Computed values

Compound, Space group, Case, measured, Functional, Remark, Result
GaInSSe, "P-3m1, trigonal", under biaxial strain of +2.4% in the (0001) plane, -, HSE06@PBE, -, calculated band-gap energy 0.9 eV
WMoS3Se, Cm, +1.5% biaxial strain in the (100) plane, -, r2SCAN+D3(BJ), doubtful, electron effective mass 0.55 mₑ
Co3Ir, "P-6m2, hexagonal", under biaxial strain of -2% in the (0001) plane, -, DFT-PBE, -, net spin moment 1.2 μ_B/atom
Sn2SSe, "R-3m, rhombohedral", at the lattice parameters of Cd2SSe, -, DFT-PBEsol, doubtful: the gap is so narrow that the bands may be crossed or inverted, "calculated direct gap Eg,dir 0.130 eV"
Zn2SSe, "P-4m2, tetragonal", under biaxial strain of +0.5% in the (001) plane, -, Stillinger-Weber (force field), without LO-TO splitting, highest-frequency Γ mode without LO–TO splitting 439 cm⁻¹
ZrVS2Se2, "P-3m1, trigonal", under biaxial strain of +1.5% in the (0001) plane, -, PBE+D3(BJ), -, net spin moment 0.2 μ_B/atom
TaWO4, Cmmm, -, -, DFT (LDA), -, "near-Fermi-level density of states (DOS, window half-width ≈ 0.2 eV) 0.460 states/eV per atom"
TaAlSr2O6, "P4/mmm, tetragonal", applied [001]–[100] shear of +1.2%, -, DFT-PBE, -, mean distance to the closest neighbouring atom 2.101 Å; minimum first-shell distance around Sr 2.603 Å; maximum distance from Sr to its first-shell neighbors 3.015 Å
WSeTe, -, sheet, -, PET-MAD-S 1.6 (machine-learned potential), -, enthalpy of formation -0.3 eV atom⁻¹
HfSnS4, -, "sheet, on the lattice of TiSnS4", -, DFT-HSE06, -, ionization potential (IP) 7.0 eV
cubic SrTiO3, Pm-3m, at 5 GPa, SrTiO3 (Pm-3m) at ambient pressure: volume 11.91 Å³/atom (diffraction), SevenNet-l3i5 (machine-learned potential), -, volume per atom 12 Å³/atom
Ge2SiN4, Imma, -, -, DFT-HSE06, -, calculated band-gap energy 3.6 eV
V2TiHfO8, "Cm, monoclinic", -, -, DFT-PBEsol, -, "near-Fermi-level density of states (DOS, window half-width ≈ 0.4 eV) 0.270 states/eV per atom; degree of spin polarisation around EF 89.41 %; largest atomic spin magnetic moment 0.776 μB"
L12 Pt3Ni, "Pm-3m, cubic", -, -, DFT (LDA), -, net spin moment 0.2 μ_B/atom
GaB5P6, "Cm, monoclinic", under biaxial strain of -0.75% in the (001) plane, -, DFT-PBE, -, unit-cell parameter a 17.21 Å; b-axis lattice constant 3.265 Å; lattice parameter c 5.502 Å; volumetric mass density 3.327 g cm⁻³; mean distance to the closest neighbouring atom 1.988 Å; minimum first-shell distance around P 1.919 Å
V2Ti2Si3Ge, "Pm, monoclinic", under uniaxial strain of -2.4% in the [100] direction, -, PW91, -, "near-Fermi-level density of states (DOS, window half-width ≈ 0.2 eV) 0.707 states/eV per atom"